Calculated properties

Formula & Space group & System & expt. & Functional & Remark & Result \\
\hline
TiNb2Si3Ge3 & C2 & - & - & HSE06 & - & transverse speed of sound in a polycrystal 4.546 km/s; elastic Debye temperature 604.1 K \\
Rb$_2$CdNiF$_6$ & Fm$\bar{3}$m & neutral Cd-on-Ni antisite, cell size N$_{atoms}$ = 40 & - & PBEsol+DMFT & not the ground state & largest lasting moment of a d shell in the paramagnet 1.928 μB; largest instantaneous moment of a d shell 1.946 μB \\
Cs$_3$IrH$_6$ & Fm$\bar{3}$m & - & - & r2SCAN & - & theoretical smallest direct gap 3.211 eV \\
Ti3Mo2 & R-3m & (0001) surface, 4.6 Å film & - & HSE06 & - & density of states within about 0.2 eV of the Fermi level 1.056 states/eV per atom \\
TaVN & P3m1 & - & - & PBEsol+DMFT & - & largest lasting moment of a d shell in the paramagnet 0.203 μB; largest instantaneous moment of a d shell 1.814 μB \\
HfZr$_2$TiN$_4$ & I$\bar{4}$m2 & neutral N vacancy (next to 2 Hf, 1 Ti and 3 Zr), cell size N$_{atoms}$ = 32 & - & r2SCAN & - & mean outward shift of the defect site's first shell of neighbours 0.019 Å; largest shift of a host atom 0.072 Å \\
Mn2CoAl & F-43m & Ga substituting for Co, 1 in 8 & - & SevenNet-0+D3(BJ) (machine-learned potential) & - & substitution energy -0.04 eV \\
SnSi$_2$Ge$_3$ & P2$_1$ & - & - & HSE06 & - & density of states within about 0.4 eV of the Fermi level 0.037 states/eV per atom \\
C14 TiCr$_2$ & P6$_3$/mmc & - & volume 14.05 Å³/atom (diffraction) & r2SCAN & - & volume 13.2 Å³/atom \\
Zn$_2$SiO$_4$-II & - & Ru dopant on a Zn site, 1 in every 16 substituted & - & r²SCANh & doubtful: a missing or small moment may come from starting with too little spin, or none & net spin moment of the cell 2 μB; largest spin moment on one atom 1.619 μB \\
Ti3MoGa2 & Cmmm & (100) surface, 8.5 Å film & - & PBEsol & - & surface energy 2.29 J/m2 \\
Cs$_5$Nb$_2$S$_4$Cl$_9$ & Immm & Br dopant on a Cl site (site 2 of 3), 1 in every 18 substituted & - & r²SCANh & - & theoretical widest gap near the Fermi level 2.743 eV; theoretical gap between filled and empty levels 2.743 eV \\
Ga$_2$In$_2$B$_2$AsSb$_5$ & Pmm2 & - & - & SCAN & - & density of states within about 0.4 eV of the Fermi level 0.046 states/eV per atom \\
VCrB2 & Amm2 & neutral V vacancy, 28-atom cell, from the pure elements & - & r2SCAN & - & defect formation energy 3.70 eV \\
YCuP & - & (11-20) film, about 8 Å thick (on the ordered crystal's own axes) & - & HISS & - & theoretical band gap 0.00 eV \\
Cu3InSe4 & I-42m & (100) surface, 14.0 Å film & - & r²SCAN+D4 & doubtful: it includes the strain energy of another functional's geometry & surface energy 0.87 J/m2 \\